ordered BeSiP1.5Sb0.5 (space group No. 5) was studied in N12 (remark: without LO-TO splitting), where its ω_max(Γ) equals 639 cm-1.

Within GGA-PBEsol, HfSiSe (space group No. 129) (remark: without LO-TO splitting) is found to have an ω_max(Γ) of 333 cm-1.

intermetallic V2Pt3Ir3 (space group No. 187) was studied in PET-MAD-S 1.6 (machine-learned potential) (remark: without LO-TO splitting), where its ω_max(Γ) equals 241 cm-1.

Within GGA-PBEsol, intermetallic TaRuIrAl (space group No. 47) (remark: without LO-TO splitting) is found to have an ω_max(Γ) of 315 cm-1.

the vanadium nitride VN (space group No. 109) was studied in LDA (remark: without LO-TO splitting), where its ω_max(Γ) equals 700 cm-1.

Mn3MoGe2C2 (space group No. 156) was studied in GGA-PBEsol (remark: without LO-TO splitting), where its ω_max(Γ) equals 656 cm-1.

Within MACE-MPA-0 (machine-learned potential), the magnesium cadmium zinc selenide MgCdZn5Se7 (space group No. 160) (remark: without LO-TO splitting) is found to have an ω_max(Γ) of 306 cm-1.

Within r²SCAN, Pd2MgCu3 (space group P4/mmm) (on the lattice of Pd2AgCu3) (remark: without LO-TO splitting) is found to have an ω_max(Γ) of 278 cm-1.

ordered TaSe0.75S1.25 (space group No. 156) was studied in r2SCAN+D3(BJ) (remark: without LO-TO splitting), where its ω_max(Γ) equals 365 cm-1.

Within GGA-PBEsol, the lithium hydride LiH (space group No. 160) (remark: without LO-TO splitting) is found to have an ω_max(Γ) of 1117 cm-1. Experimentally, LiH (Fm-3m) has a highest zone-centre phonon of 592.4 cm⁻¹.

Within PET-MAD-S 1.6 (machine-learned potential), Al3BP4 (space group No. 160) (remark: without LO-TO splitting) is found to have an ω_max(Γ) of 705 cm-1.

Sr2Cu2Al (space group Immm) was studied in HSE12s (remark: without LO-TO splitting), where its ω_max(Γ) equals 270 cm-1.